Computed values

Formula & Space group & Case & Theory & Remark & Result & expt. \\
\hline
VCo2Ni13Ga4 & P4/mmm & - & GGA-PBE & - & V/N 11 Å3/atom & - \\
Sn5Si3C2 & Cm & - & PET-OMat-S (machine-learned potential) & - & formation energy per atom 0.4 eV per atom & - \\
PtCu$_3$ & Pm-3m, #221 & with the lattice vectors of PtNi$_3$ & WC & doubtful & average Fermi velocity 5.931 10⁵ m/s & - \\
InGaS2 & P-3m1 & - & PET-OMAD-S+D3(BJ) (machine-learned potential) & - & shear modulus (VRH average) 20.35 GPa; Hill Young's modulus E$_H$ 52.03 GPa; C$_{11}$ 92.22 GPa; C$_{12}$ 32.61 GPa; C$_{13}$ 16.81 GPa; C$_{33}$ 53.23 GPa & - \\
SnGeC$_{14}$ & P-4m2, #115 & - & GGA-PBE & - & hole effective mass (harmonic mean over directions) 0.371 m0 & - \\
Ir & P6$_3$/mmc, #194 & - & MEAM (force field) & - & V/N 14 Å3/atom & Ir (Fm-3m): volume 14.15 Å³/atom (diffraction) \\
Ti$_4$W$_2$CN & P-3m1, #164 & - & r²SCAN & - & formation energy per atom -0.7 eV per atom & - \\
rutile TiO2 & P42/mnm & -1.2% biaxial strain in the (100) plane & r2SCAN0 & - & calculated smallest direct gap 4.448 eV & unstrained TiO2 (rutile, P42/mnm): smallest direct gap 3.2 eV \\
Na$_3$V$_6$N$_{11}$ & P4bm, #100 & -3% [100] uniaxial strain & r²SCAN & - & length of lattice vector c 5.133 Å; density ρ 3.196 g/cm³; mean nearest-neighbour distance 1.894 Å; minimum first-shell coordination distance d$_{min}$ of N 1.753 Å; d$_{max}$ from N to its first coordination shell 1.864 Å; average transverse strain 0.953 % & - \\
Mn3Co4 & R-3m & - & PET-OMat-S (machine-learned potential) & - & V/N 10 Å3/atom & - \\
HfZr$_3$O$_8$ & P-42m, #111 & - & SevenNet-0+D3(BJ) (machine-learned potential) & - & formation energy per atom -3.5 eV per atom & - \\
Nb$_2$Ti$_3$N$_5$ & I4/mmm, #139 & - & r²SCAN & - & average DOS within approximately ±0.2 eV of the Fermi level 0.425 states/eV per atom & - \\
LaLuAl2O6 & I-42m & - & HSE06@PBE & - & calculated electronic band gap 5.6 eV & - \\
InGaAlN$_3$ & Cm, #8 & +2.4% [100] uniaxial strain & GGA-PBE & - & unit cell dimension a 12.53 Å; cell length b 3.274 Å; length of lattice vector c 7.747 Å; density ρ 5.488 g/cm³; mean nearest-neighbour distance 1.971 Å; minimum first-shell coordination distance d$_{min}$ of Al 1.908 Å & - \\
In$_5$Sc$_3$N$_8$ & Cmm2, #35 & biaxial ε$_∥$ = +1.5%, (010) plane & GGA-PBEsol & - & d$_{max}$ from N to its first coordination shell 2.187 Å; strain perpendicular to the (010) plane -1.250 % & - \\
Al$_4$ZrC$_4$ & P-3m1, #164 & -3% [1-100] uniaxial strain & GGA-PBE & - & average transverse strain 0.708 % & - \\
Pt2GeSi & P4/mmm & on the lattice of Ru2GeSi & GGA-PBEsol & - & calculated electronic band gap 0.0 eV & - \\
zinc-blende HfN & - & under 5 GPa pressure & PET-MAD-S 1.6 (machine-learned potential) & - & V/N 14 Å3/atom & HfN (Fm-3m) at ambient pressure: volume 11.53 Å³/atom (diffraction) \\
Mn$_2$AgAl & P4/mmm, #123 & without spin polarization & GGA-PBE & doubtful: it includes the strain energy of another functional's geometry & energy relative to the FM-initialized state 566.5 meV per Mn atom & - \\
Pt3NiGe2Si2 & Pm & +2.4% biaxial strain in the (001) plane & PET-OMat-S (machine-learned potential) & - & V/N 16 Å3/atom & - \\
Sn$_2$GeSi$_3$N$_8$ & Pm, #6 & - & SevenNet-l3i5 (machine-learned potential) & - & V/N 13 Å3/atom & - \\
NbZrCN & P4/mmm & at 8 GPa & PET-OMat-S (machine-learned potential) & - & V/N 11 Å3/atom & - \\
FeNi$_2$ & I4/mmm, #139 & +2.4% biaxial strain parallel to (001), zero out-of-plane strain & GGA-PBEsol & - & average DOS within approximately ±0.2 eV of the Fermi level 0.814 states/eV per atom; average Fermi velocity 3.696 10⁵ m/s; electron spin polarization in an energy window around E$_F$ -56.66 %; max. atomic spin moment m$_s$ 2.642 μ_B; E$_{strained}$ − E$_{unstrained}$ 16.40 meV/atom; average in-plane stress (σ$_{xx}$ + σ$_{yy}$)/2 (tensile > 0) 9.884 GPa & - \\
MnNbSi$_2$ & P2$_1$, #4 & -0.8% [010] uniaxial strain & GGA-PBEsol & - & V/N 14 Å3/atom & - \\